{"formula": "MoWCSi", "sg": "Pmm2, No. 25", "case": "ε_biax = +0.5% in the (100) plane", "xc": "DFT-PBE", "lattice constant a [Å]": 2.929, "lattice constant b [Å]": 3.075, "lattice constant c [Å]": 5.801, "density [g/cm³]": 10.17, "mean distance to the nearest neighbour [Å]": 2.291, "shortest distance from Mo to its first shell of neighbours [Å]": 2.210}
{"formula": "CsRbFCl", "sg": "P4mm", "case": "+1.5% uniaxial strain along [110], other dimensions held", "xc": "vdW-DF-cx", "energy relative to the unstrained cell [meV/atom]": 0.983, "uniaxial stress, positive in tension [GPa]": 0.590}
{"formula": "WTaSe3Te", "sg": "P3m1, No. 156", "case": "+2% [1-100] uniaxial strain", "xc": "DFT (r2SCAN)", "density of states within about 0.2 eV of the Fermi level [states/eV per atom]": 0.502}
{"formula": "MnCuTe2", "sg": "P-3m1", "case": "+3% shear strain between [11-20] and [0001]", "xc": "DFT-PBE", "mean distance to the nearest neighbour [Å]": 2.775, "shortest distance from Cu to its first shell of neighbours [Å]": 2.765, "longest distance from Cu to its first shell of neighbours [Å]": 2.964}
{"formula": "PbSn4S5", "sg": "I4/mmm", "case": "+0.8% biaxial strain in the (001) plane", "xc": "WC", "volume [Å³/atom]": 25}
{"formula": "Ge2STe", "sg": "Cm, No. 8", "case": "ε_biax = -1% in the (001) plane", "xc": "PBE0", "calculated smallest direct gap [eV]": 1.636}
{"formula": "GaCr3B4", "sg": "Pmmm, No. 47", "case": "ε_biax = +1.2% in the (001) plane", "xc": "SevenNet-l3i5 (machine-learned potential)", "volume [Å³/atom]": 9}
{"formula": "MnCoBr4", "case": "free-standing 2D crystal", "xc": "optB86b-vdW", "largest spin moment on one atom [μB]": 4.293}
{"formula": "CdI2-type PdTe2", "xc": "DFT-PBE", "remark": "without LO-TO splitting", "top optical phonon [cm-1]": 180}
{"formula": "SnGeSi2O8", "sg": "Pmmm, No. 47", "case": "strained +0.75% in shear between [100] and [001]", "xc": "DFT (r2SCAN)", "calculated band gap [eV]": 2.5}
{"formula": "YLaK2Te4", "sg": "C2/m, No. 12", "xc": "HSE06@PBE", "calculated band gap [eV]": 2.0}
{"formula": "gamma-Ge3N4", "sg": "Fd-3m, No. 227", "case": "ε_biax = +0.75% in the (001) plane", "xc": "PBE+D3(BJ)", "energy relative to the unstrained cell [meV/atom]": 1.327, "mean in-plane stress, positive in tension [GPa]": 2.840}
{"formula": "FeB-type TiSi", "case": "+1.5% [100] uniaxial strain", "xc": "DFT-PBEsol", "longest distance from Si to its first shell of neighbours [Å]": 2.762, "mean transverse strain [%]": -0.397}
{"formula": "GaS", "case": "free-standing 2D crystal, biaxially strained in plane by +4.5%", "xc": "DFT-PBE", "mean electron mass [m_e]": 0.19}
{"formula": "ScInO3", "sg": "R3c, No. 161", "xc": "DFT-PBEsol", "density [g/cm³]": 5.657, "mean distance to the nearest neighbour [Å]": 2.074, "lattice constant a [Å]": 5.410, "lattice constant c [Å]": 14.44, "mean distance from the Sc site to its 6 nearest neighbours [Å]": 2.128}
{"formula": "TiCdH3F3", "sg": "Pmmm, No. 47", "case": "+2.4% [010] uniaxial strain", "xc": "revPBE", "net moment [μB/atom]": 0.0}
{"formula": "ZnMgO2", "sg": "R-3m, No. 166", "xc": "PBE+D3(BJ)", "remark": "doubtful: it includes the strain energy of another functional's geometry", "energy relative to the Amm2 structure [meV/atom]": 5.79}
{"formula": "Ta2CN", "sg": "C2/m", "xc": "DFT (r2SCAN)", "density [g/cm³]": 14.70, "mean distance to the nearest neighbour [Å]": 2.195, "lattice constant a [Å]": 10.41, "lattice constant b [Å]": 3.130, "lattice constant c [Å]": 5.470, "β of the conventional cell [°]": 100.3}
{"formula": "ZrMnO3", "sg": "R3c, No. 161", "case": "biaxially strained by -3% in the (0001) plane, cell otherwise fixed", "xc": "DFT (r2SCAN)", "largest spin moment on one atom [μB]": 4.407}
{"formula": "PbSnIn2Sr2", "sg": "P3m1, No. 156", "xc": "DFT-PBE", "density [g/cm³]": 6.010, "mean distance to the nearest neighbour [Å]": 3.123, "lattice constant a [Å]": 4.868, "mean distance from the Sn site to its 3 nearest neighbours [Å]": 2.956}
{"formula": "Sn2InAu2Ag3", "sg": "Pm, No. 6", "case": "under uniaxial strain of -2.4% in the [001] direction, other dimensions fixed", "xc": "DFT (r2SCAN)", "mean distance to the nearest neighbour [Å]": 2.820, "shortest distance from Ag to its first shell of neighbours [Å]": 2.811, "longest distance from Ag to its first shell of neighbours [Å]": 3.245}
{"formula": "Ga3InAs4", "sg": "Cc, No. 9", "measured": "In0.25Ga0.75As (alloy, F-43m): band gap 1.18 eV (film, strained on GaAs, optical measurement)", "xc": "hybrid DFT (HSE06)", "calculated band gap [eV]": 1.0}
{"formula": "Cd5S4Se", "sg": "I4/mmm, No. 139", "xc": "DFT-PBEsol", "remark": "doubtful: it includes the strain energy of another functional's geometry", "energy of formation [eV/atom]": -0.5}
{"formula": "fluorite-type Al2Cu", "sg": "Fm-3m", "case": "-0.5% biaxial strain in the (111) plane", "measured": "unstrained Al2Cu (I4/mcm): volume 14.96 Å³/atom (diffraction)", "xc": "DFT-PBEsol", "volume [Å³/atom]": 16}
{"formula": "MnSiO3", "sg": "R-3", "case": "on the lattice of MnGeO3", "xc": "DFT (r2SCAN)", "mean distance to the nearest neighbour [Å]": 1.893, "mean distance from the Si site to its 6 nearest neighbours [Å]": 1.852}
{"formula": "SnCdO2", "sg": "P4mm, No. 99", "xc": "HSE06@PBE", "calculated smallest direct gap [eV]": 1.507}
{"formula": "Al2PtTi", "sg": "Fm-3m, No. 225", "case": "+1% [110] uniaxial strain", "xc": "LAK", "density of states within about 0.2 eV of the Fermi level [states/eV per atom]": 0.398, "mean Fermi velocity [10⁵ m/s]": 4.867, "spin polarisation near the Fermi level [%]": 78.53, "largest spin moment on one atom [μB]": 1.581}
{"formula": "VTa2C3", "sg": "P-3m1", "xc": "MACE-MPA-0 (machine-learned potential)", "elastic constant C44 [GPa]": 224.3, "Poisson's ratio (Hill average)": 0.251, "longitudinal speed of sound in a polycrystal [km/s]": 7.109, "transverse speed of sound in a polycrystal [km/s]": 4.101, "elastic Debye temperature [K]": 619.1}
{"formula": "Fe5Rh4Ir", "sg": "P4/m", "xc": "SCAN", "density of states within about 0.2 eV of the Fermi level [states/eV per atom]": 0.815, "spin polarisation near the Fermi level [%]": -79.76, "largest spin moment on one atom [μB]": 3.411}
{"formula": "SnNiC", "sg": "F-43m, No. 216", "xc": "DFT-PBEsol", "energy of formation [eV/atom]": 1.2}
{"formula": "Cd2Ba3As4", "sg": "C2/m, No. 12", "case": "ε_biax = -1% in the (100) plane", "measured": "unstrained Cd2Ba3As4 (C2/m): volume 29.56 Å³/atom (296 K, diffraction)", "xc": "DFT-PBE", "volume [Å³/atom]": 30}
{"formula": "LiRhIn2", "sg": "Fm-3m", "xc": "DFT-PBE", "calculated band gap [eV]": 0.0}